First-principles data

With revPBE, we obtain for the (11-20) surface of Pb2TeS in R-3m (6.7 Å film) (remark: doubtful: so small a gap may close between the k-points) a theoretical E$_g$ of 0.02 eV.
Calculations on Ti$_2$TaWCo$_8$ in P3m1 with LDA yield a theoretical E$_g$ of 0.00 eV.
With PBE, we obtain for AgCuPdSn in Pmn21 a theoretical E$_g$ of 0.00 eV.
Calculations on a film, in (001) orientation, of Ti$_3$GaAl$_2$ (approximately 14 Å in thickness, {101}-oriented with respect to the parent tetragonal axes) with PBE yield a theoretical E$_g$ of 0.00 eV.
Calculations on InGa3Se4 in Pm with HSE06+D3(BJ) yield a theoretical E$_g$ of 1.39 eV.
With PBE+rVV10L, we obtain for the (0 0 1) facet of β-SbO$_2$ in C2/c (6.5 Å thick film) a theoretical E$_g$ of 0.00 eV. In experiments on bulk SbO2 (phase not stated), the optical gap is 2.95 eV (UV spectroscopy).
Calculations on Ga3P2As in I-4m2 with vdW-DF-C09 yield a theoretical E$_g$ of 1.40 eV.
With HSE06@PBE, we obtain for an ultrathin sheet of 2H-WS$_2$ in P6$_3$/mmc (N = 5 layers) a theoretical E$_g$ of 1.59 eV. Measurements on WS2 (2H monolayer, P63/mmc) find an optical gap of 2.02 eV (monolayer, film, 80 K, photoluminescence).